r²SCAN+rVV10 run on Sb2Se2S (R3m), (11-20)-oriented surface finished: E_surf = 0.42 J/m^2
r²SCAN+U run on Mg7FeVMo15O56 (P1) (remark: the magnetic order is undecided) finished: largest atomic magnetic moment = 4.01 Bohr magnetons, spontaneous magnetization = 0.05 T, energy by which FM order is favored over the best competing order = 0.0 meV per magnetic atom
DD-r²SCANH with spin-orbit coupling run on Bi2Ge3O9 (P6_3/m) finished: lowest direct band-to-band transition energy minus band gap in DD-r2SCANH = 0.00 eV
r²SCAN+rVV10 run on Zn2SiS4 (I-4) finished: bulk modulus = 57 GPa
r2SCAN run on DyMn2Ge2 (I4/mmm) finished: cell volume per atom = 18.0 Å3/atom
r2SCAN run on Lu4Al2O9 (P2_1/c), chlorine interstitial defect finished: change in cell volume induced by one extra chlorine atom = 8.7 Å3, net cell magnetic moment change ΔM for one added Cl atom = 1 Bohr magnetons
r²SCANh run on Mg40Zn7GeN32 (Imm2) finished: magnetization M = 0.00 μB per atom
r2SCAN run on V2FeGe (P42/mmc) finished: bulk modulus = 170 GPa
r²SCAN+rVV10 run on ReAlGe (I4mm) finished: crystal density = 11.20 g/cc, energy above the lowest-energy combination of other phases = -42 meV per atom, cohesive energy of the solid = 5.54 eV per atom
HSE06 run on Ba3Bi2Te2S4 (R-3m) finished: calculated lowest direct bandgap = 1.18 eV
r2SCAN run on SnIrO4 (Cmmm) finished: magnetization M = 0.00 μB per atom
RPBE run on Ca2IrO4 (P-62m), (10-10)-oriented surface finished: RPBE adsorption energy of OH = -0.40 eV, RPBE adsorption energy of OOH = 2.71 eV, ΔE_OH* − ΔE_OOH* calculated with RPBE = -3.112 eV
r2SCAN run on Dy4Cu3Ga (Im-3m), (211)-oriented surface finished: E_surf = 1.27 J/m^2
r²SCAN+rVV10 run on Zr4C2O (C2/m) finished: magnetization M = 0.00 μB per atom
r2SCAN run on CaMnGe (P4/nmm) finished: magnetization M = 0.00 μB per atom
r²SCAN+rVV10 run on SrZrO3 (Pnma) finished: m*_DOS,e = 0.86 mₑ, valence-band DOS effective mass = 12.45 mₑ, minimum interband spacing to the next-higher band over near-edge electron states = 0.03 eV, effective electron mass mn* in the direction of lowest mass = 0.58 mₑ, heaviest principal electron mass = 1.01 mₑ, abs(Ec↑ − Ec↓) = 0.00 eV
r2SCAN run on V5SiB2 (I4/mcm), (112) surface finished: E_surf = 3.47 J/m^2
r2SCAN run on Y11Mg9Cu4 (Cmmm) finished: bulk modulus = 49 GPa
the study of adsorption in BEEF-vdW (on RPBE's structures) run on Fe6AlSi (P4/mmm), (100) surface finished: BEEF-vdW error estimate for E_ads(H) = 0.07 eV, BEEF-vdW error estimate for E_ads(S) = 0.15 eV, Bayesian error estimate (BEEF-vdW) for the difference in hydrogen and sulfur adsorption energies = 0.14 eV
r2SCAN run on GaN finished: crystal density = 6.11 g/cc, energy above the lowest-energy combination of other phases = -646 meV per atom, cohesive energy of the solid = 4.47 eV per atom [experimental value: density = 6.1 g/cm³ (298 K), cohesive energy = 205.6 kcal/mol (atomization energy per formula unit)]
r2SCAN run on SrCuP (P6_3/mmc), (11-24)-oriented surface finished: E_surf = 0.90 J/m^2
r2SCAN run on PtBe4Al (F-43m) finished: crystal density = 7.24 g/cc, energy above the lowest-energy combination of other phases = 14 meV per atom, cohesive energy of the solid = 4.55 eV per atom, D(EF) = 0.17 per eV per atom
HSE06 run on AgHg2GaTe4 (I-4) finished: calculated Eg = 0.51 eV
LDA run on potarite (PdHg) finished: cell volume per atom = 16.4 Å3/atom [experimental value: volume = 16.91 Å³/atom (diffraction)]
r2SCAN run on Cu72PbSi23 (P-6m2) finished: enthalpy of formation = -0.03 eV per atom
r2SCAN run on Cu2MgSnS4 (I-4), (110)-oriented surface finished: E_surf = 0.85 J/m^2
LDA run on Zr2GaC MAX phase finished: bulk modulus = 145 GPa
r2SCAN run on MgCdGe2P4 (I-4) finished: crystal density = 3.79 g/cc, energy above the lowest-energy combination of other phases = 0 meV per atom, cohesive energy of the solid = 3.30 eV per atom
r²SCAN+rVV10 run on cubic Laves phase LaAl2 (Fd-3m) finished: enthalpy of formation = -0.55 eV per atom [experimental value: formation enthalpy = -36 kcal/mol (298 K)]
r2SCAN run on SrCu (P6_3/mmc) finished: enthalpy of formation = -0.08 eV per atom
the study of adsorption in HSE06+D4 (starting from r²SCAN+rVV10's structures) run on BaSi2-type SrGe2, (210)-oriented surface finished: oxygen adsorption energy E_ads at the HSE06-D4 level = -0.22 eV, sulfur adsorption energy E_ads at the HSE06-D4 level = -1.07 eV, oxygen adsorption energy minus sulfur adsorption energy using HSE06 with the D4 dispersion correction = 0.854 eV
r²SCAN+rVV10 run on Gd2Os (Pnma) finished: enthalpy of formation = -0.12 eV per atom